compound  symmetry  case  functional  remark  result  lab value
trigonal Ga5InN5Sb  P3m1  -  DFT-HSE06  -  theoretical bandgap energy 0.00 eV  -
tetragonal CGeSi2  P-4m2  -1.5% [100] uniaxial strain  DFT-PBEsol  without LO-TO splitting  ω_max(Γ) 643 cm^-1  -
MgSb2F12  P-1  -  HSE06+D3(BJ)  -  B0 19 GPa  -
trigonal Mg2S2Sc2Se3  P-3m1  lattice fixed to that of Mg2Ga2S2Se3  HSE06+D3  -  theoretical bandgap energy 1.79 eV  -
CB4Cl6O  R3m  -  DFT (LDA)  -  average volume per atom 18.3 Å^3/atom  volume 22.69 Å³/atom (292 K, diffraction)
tetragonal Fe2Hf3Ni  P4/mmm  +2% [100] uniaxial strain  DFT-PBEsol  -  electronic DOS in a window of about ±0.2 eV centered on the Fermi energy 0.849 states/eV per atom; strain-induced change in total energy 4.310 meV/atom; longitudinal stress in uniaxial tension (+) or compression (−) 4.162 GPa  -
tetragonal Ag2BC2  I4/mmm  lattice fixed to that of Mg2BC2  MS-B86bl  -  electronic DOS in a window of about ±0.2 eV centered on the Fermi energy 0.504 states/eV per atom  -
orthorhombic As3In4N  Amm2  lattice fixed to that of In4NP3  MS2  -  electronic DOS in a window of about ±0.2 eV centered on the Fermi energy 0.135 states/eV per atom  -
orthorhombic Al2BP3  Imm2  -  DFT (LDA)  -  average volume per atom 17.0 Å^3/atom  -
triclinic Be2CdSe4Te2Zn3  P1  -  DFT-PBEsol  -  theoretical bandgap energy 1.44 eV  -
tetragonal Ge2SiSn  P-4m2  -  DFT-r2SCAN  -  average volume per atom 24.7 Å^3/atom  -
V3Ag4  P6/mmm  -  PET-MAD-S 1.6 (machine-learned potential)  -  GH 22.53 GPa; E_VRH 63.32 GPa; elastic stiffness c11 171.1 GPa; elastic stiffness c12 117.0 GPa; elastic stiffness c13 48.68 GPa; elastic stiffness c33 234.4 GPa  -
Cu2CaGeTe4  I-42m  -2.4% biaxial strain in the (100) plane  GAM  -  average volume per atom 32.5 Å^3/atom  -
trigonal As2Ga3InN2  P3m1  -  PET-MAD-S 1.6 (machine-learned potential)  -  B0 90 GPa  -
trigonal CdKLiO2  P3m1  -  WC  doubtful: it includes the strain energy of another functional's geometry  E_f -1.34 eV atom⁻¹  -
monoclinic Ga2S5Sb2Se  C2  -  DFT-HSE06  -  lowest ω_opt(Γ) (< 0 if imaginary) 32.66 cm^-1  -
orthorhombic Hf2N3W  Immm  -  DFT-r2SCAN  without LO-TO splitting  ω_max(Γ) 546 cm^-1  -
SrZrF6  Fm-3m  -  DFT-HSE06  -  average electron effective mass 0.68 m0  -
orthorhombic Cd2Mg2O5Zn  Imm2  -  DFT-HSE06  -  longitudinal wave speed cL in a polycrystal 5.699 km s⁻¹; polycrystalline transverse sound velocity 2.658 km s⁻¹; Debye characteristic temperature from elastic data 374.6 K  -
tetragonal As2K2MgZn  P-4m2  -  DFT-r2SCAN  -  direction-averaged lattice contribution to the thermal conductivity at 300 K 2.754 W/(m·K); in-plane (⊥ c) lattice thermal conductivity at 300 K 3.488 W/(m·K); c-axis κ_lat at 300 K 1.286 W/(m·K); mean κ_lat of the monoisotopic crystal at T = 300 K 2.794 W/(m·K)  -
tetragonal N3YZr2  I4/mmm  (001) in-plane biaxial strain of +1%, no out-of-plane cell relaxation  DFT-r2SCAN  without LO-TO splitting  ω_max(Γ) 497 cm^-1  -
rhombohedral GeSbScTe4  R3m  -  rVV10  -  average volume per atom 31.4 Å^3/atom  -
orthorhombic AgAuCu2Si4Sr2  C222  -  DFT-PBEsol  -  density 6.572 g/cm3; mean NN distance 2.602 Å; cell length a 5.995 Å; unit cell dimension b 10.09 Å; cell parameter along the c axis 6.012 Å; average distance d_avg from Au to the 4 nearest atoms 2.490 Å  -
WCu2Ni  P4/mmm  -  DFT-HSE06  -  electronic DOS in a window of about ±0.2 eV centered on the Fermi energy 0.869 states/eV per atom; Fermi-surface average of vF 3.716 10⁵ m/s; elastic stiffness c11 247.7 GPa; elastic stiffness c12 263.0 GPa; elastic stiffness c13 136.9 GPa; elastic stiffness c33 259.6 GPa  -
rhombohedral Pb3S2Se3Sn2  R3m  -1% isotropic strain within the (11-20) plane  DFT-r2SCAN  -  strain-induced change in total energy 0.841 meV/atom; direction-averaged in-plane stress σip (positive for tension) -0.599 GPa  -
trigonal Al3AsN2  P3m1  -  DFT-HSE06  -  lowest ω_opt(Γ) (< 0 if imaginary) 95.71 cm^-1  -
orthorhombic GeTiV  Ima2  -  DFT-r2SCAN  -  E_f -0.41 eV atom⁻¹  -
monoclinic As2Cd2CsK  C2/m  -  DFT-r2SCAN  -  maximum phonon frequency at Γ (simulation cell) 200.0 cm^-1  -
monoclinic CaFeOTe  P21/m  lattice fixed to that of CaFeOSe  DFT-HSE06  -  maximum phonon frequency at Γ (simulation cell) 549.4 cm^-1  -
orthorhombic AgMo5NbPt  Pmm2  -  PET-MAD-S 1.6 (machine-learned potential)  -  B0 201 GPa  -
hexagonal PtZnZr  P-62m  -  DFT-HSE06  -  average volume per atom 17.4 Å^3/atom  -
hexagonal vanadium(II) selenide (VSe)  P63/mmc  uniaxial ε_[0001] = +2%, ε⊥ = 0  DFT-PBEsol  not the ground state  lowest ω_opt(Γ) (< 0 if imaginary) 128.9 cm^-1  -